{"compound": "Ti6C3S2", "space_group": "#12", "system": "ε_biax = -2% in the (100) plane", "method": "r²SCAN", "cell length a [Å]": 5.547, "lattice parameter b [Å]": 9.305, "cell length c [Å]": 5.753, "crystal density [g/cc]": 4.549, "⟨d_NN⟩ [Å]": 2.152, "minimum first-shell coordination distance d_min of C [Å]": 2.093}
{"compound": "AlGeSb", "space_group": "#164", "method": "PET-MAD-S 1.6 (machine-learned potential)", "lowest Γ-point phonon frequency excluding acoustic modes (imaginary reported as negative) [cm⁻¹]": 44.77}
{"compound": "Li3VSe4", "space_group": "#44", "method": "BEEF-vdW", "electronic DOS in a window of about ±0.4 eV centered on the Fermi energy [states/eV per atom]": 0.207, "spin polarisation in the vicinity of the Fermi level [%]": -11.39, "highest spin moment of any atom [Bohr magnetons]": 0.609}
{"compound": "Ga2Al3P5", "space_group": "Cm", "system": "-0.75% uniaxial strain along [100]", "method": "rSCAN", "strain energy E_s [meV/atom]": 0.617, "uniaxial stress (+ tensile, − compressive) [GPa]": -1.200}
{"compound": "TaMo15", "space_group": "Pm-3m", "system": "+1.5% biaxial strain in the (001) plane", "method": "PBEsol", "computed band-gap energy [eV]": 0.00}
{"compound": "InAl5P3Sb3", "space_group": "#156", "method": "HSE06", "remark": "doubtful: it includes the strain energy of another functional's geometry", "formation energy from the elements [eV per atom]": -0.35}
{"compound": "SrBiFeSnO6", "space_group": "#146", "method": "TASK", "remark": "not the ground state; doubtful", "harmonic average of the effective mass of holes over crystal directions [mₑ]": 1.306}
{"compound": "CoPtAl6", "space_group": "R3m", "system": "on the lattice of CoNiAl6", "method": "PBEsol+DMFT", "maximum PM-phase persistent d-shell moment [Bohr magnetons]": 0.483, "largest instantaneous d-shell magnetic moment [Bohr magnetons]": 1.495, "quasiparticle mass enhancement": 1.346}
{"compound": "NaBeAs", "space_group": "#194", "system": "ε_biax = +1% in the (10-10) plane", "method": "PBEsol", "atomic volume [Å³/atom]": 18.8, "experimental value": "unstrained NaBeAs (P63/mmc): volume 18.85 Å³/atom (diffraction)"}
{"compound": "CF4 phase II", "system": "under an applied pressure of 6 GPa", "method": "MN12-SX", "computed smallest valence-to-conduction band gap at the same k-point [eV]": 13.05}
{"compound": "La4As2SbBi", "space_group": "#10", "method": "PET-OMAD-S (machine-learned potential)", "remark": "without LO-TO splitting", "highest optical phonon frequency at Γ [cm⁻¹]": 140}
{"compound": "ThBi", "space_group": "#166", "system": "+2% axial strain along [0001] at fixed cross-section", "method": "PBEsol", "remark": "doubtful", "strain energy E_s [meV/atom]": 4.889}